Calculated properties

According to PET-OMAD-S (machine-learned potential), hexagonal TeZn in P6₃mc (started as P63mc (form 1)) has a volume of 28.0 Å³/atom. As measured, TeZn (F-43m) has a volume of 28.22 Å³/atom (diffraction).